We ran GFN1-xTB (tight binding) on rock-salt InN (space group Fm-3m) and found that its volume is 14 Å3/atom. Experiment gives InN (P63mc) a volume of 15.39 Å³/atom (diffraction). When a two-dimensional crystal of PtSnSe$_{4}$ (+1.2% in-plane uniaxial strain perpendicular to the shortest lattice vector) is calculated with LDA, the calculated band gap is 0.7 eV. We ran PBE+D3(BJ) on CsCNSe (space group Pnma, No. 62) (remark: doubtful) and found that its hole effective mass m$_{h}$* harmonically averaged over directions is 2.449 m0. We ran r2SCAN on α-AlH$_{3}$ and found that its effective mass of electrons is 0.33 m0. When 3R-WS$_{2}$ ((10$\bar{1}$0) in-plane biaxial strain of +1%) is calculated with PBE+D3(BJ), the lattice parameter c is 18.30 Å, the crystallographic density D$_{x}$ is 7.760 g cm⁻³, the average nearest-neighbour interatomic distance is 2.405 Å, the minimum first-shell distance around W is 2.405 Å, the first-shell W bond distance (max.) is 2.414 Å and the ε$_{⊥}$ (normal to the (10$\bar{1}$0) plane) is -0.275 %. When unstrained WS2 (3R, R3m) is measured, the density is 7.73 g/cm³. When unstrained WS2 (R3m) is measured, a = 3.158, c = 18.49 Å (diffraction). We ran PBE on ordered InP$_{0.2}$As$_{0.8}$ (space group I$\bar{4}$m2, No. 119) and found that its enthalpy of formation is -0.2 eV per atom. When ScLuSi$_{2}$O$_{7}$ (space group C2, No. 5) (C2 site ordering, fraction of unlike pairs = 100%) is calculated with r2SCAN, the lattice constant a is 6.653 Å, the unit-cell parameter b is 8.658 Å, the lattice parameter c is 4.700 Å, the crystallographic density D$_{x}$ is 4.868 g cm⁻³ and the average nearest-neighbour interatomic distance is 1.723 Å. When YScSi$_{2}$O$_{7}$ (space group C2, No. 5) is calculated with PBEsol, the volume is 12 Å3/atom. We ran MS2 on ordered ScIn$_{0.5}$Ga$_{0.5}$Se$_{3}$ (space group R3, No. 146) (remark: doubtful: it includes the strain energy of another functional's geometry) and found that its enthalpy of formation is -1.1 eV per atom. When ordered In$_{0.5}$Al$_{0.5}$Sb (space group P3m1, No. 156) ((0001) biaxial strain, ε$_{∥}$ = +2.4%, ε$_{⊥}$ = 0) is calculated with SevenNet-0 (machine-learned potential) (remark: without LO-TO splitting), the highest-frequency Γ mode without LO–TO splitting is 253 1/cm. We ran PBEsol on ordered Ta$_{0.5}$Nb$_{0.5}$C (space group P$\bar{6}$, No. 174) ((10$\bar{1}$0) in-plane biaxial strain of -1%) and found that its density of electronic states g(E) within roughly 0.4 eV on either side of the Fermi level is 0.539 states/eV per atom, its strain-induced change in total energy is 2.701 meV atom⁻¹ and its mean in-plane normal stress in the tension-positive convention is -3.373 GPa. When LiFeF3 (space group P213) is calculated with PBEsol, the max. atomic spin moment m$_{s}$ is 3.403 μB. When ordered In$_{0.25}$Ga$_{0.75}$P (space group R3m, No. 160) ((11$\bar{2}$0) biaxial strain, ε$_{∥}$ = +2.4%, ε$_{⊥}$ = 0) is calculated with PBEsol, the effective mass of electrons is 0.07 m0. When WReS$_{4}$ (space group P$\bar{6}$m2, No. 187) is calculated with PBE+D3(BJ), the volume is 17 Å3/atom. We ran PBE on ordered Zr$_{1.5}$Ti$_{0.5}$NbN$_{3}$ (space group Pm, No. 6) (ε_[100] = +1%, uniaxial) and found that its first-shell N bond distance (max.) is 2.391 Å and its mean ε$_{trans}$ is -0.273 %. When ordered Hg$_{0.5}$Zn$_{0.5}$S (space group P3m1, No. 156) is calculated with PBE, the enthalpy of formation is -0.5 eV per atom. When C (space group Fmmm, No. 69) (sheared by +3% between the [010] and [001] axes) is calculated with LDA, the calculated band gap is 0.0 eV. Experimentally, unstrained C (diamond, Fd-3m) has a band gap of 5.5 eV. We ran r2SCAN on Ni$_{2}$CoHf$_{2}$Si$_{4}$ (space group Imm2, No. 44) (at p = 3 GPa) and found that its density of electronic states g(E) within roughly 0.2 eV on either side of the Fermi level is 0.607 states/eV per atom. We ran PBE on TaNbC (space group P3m1, No. 156) and found that its elastic tensor component C$_{13}$ is 129.2 GPa, its elastic tensor component C$_{33}$ is 461.4 GPa, its elastic tensor component C$_{44}$ is 109.0 GPa, its Poisson's ratio (Voigt–Reuss–Hill average) is 0.275, its aggregate compressional wave velocity V$_{P}$ is 6.032 km/s and its transverse sound velocity v$_{t}$ of the polycrystalline aggregate is 3.361 km/s. We ran r2SCAN on VTi$_{2}$HfO$_{8}$ (space group P2, No. 3) and found that its max. atomic spin moment m$_{s}$ is 0.755 μB. When Ti$_{3}$NbO$_{8}$ (space group C222, No. 21) is calculated with PBE, the crystallographic density D$_{x}$ is 4.163 g cm⁻³, the average nearest-neighbour interatomic distance is 1.970 Å, the lattice constant a is 5.464 Å, the unit-cell parameter b is 9.736 Å, the lattice parameter c is 5.466 Å and the avg. NN distance at the Nb site (6 neighbors) is 1.996 Å. When M'-TaYO$_{4}$ is calculated with RPBE, the calculated band gap is 4.2 eV. Experimentally, it has an optical gap of 5.1 eV (at an unstated temperature, from absorption and luminescence, on a powder). We ran rev-vdW-DF2 on ordered Hf$_{0.5}$Zr$_{0.25}$Ti$_{0.25}$O$_{2}$ (space group C222, No. 21) ((001) in-plane biaxial strain of +3%) and found that its calculated band gap is 3.0 eV. When TlKH$_{4}$N$_{2}$ (space group Pm, No. 6) is calculated with AM05, the hole effective mass m$_{h}$* harmonically averaged over directions is 0.559 m0.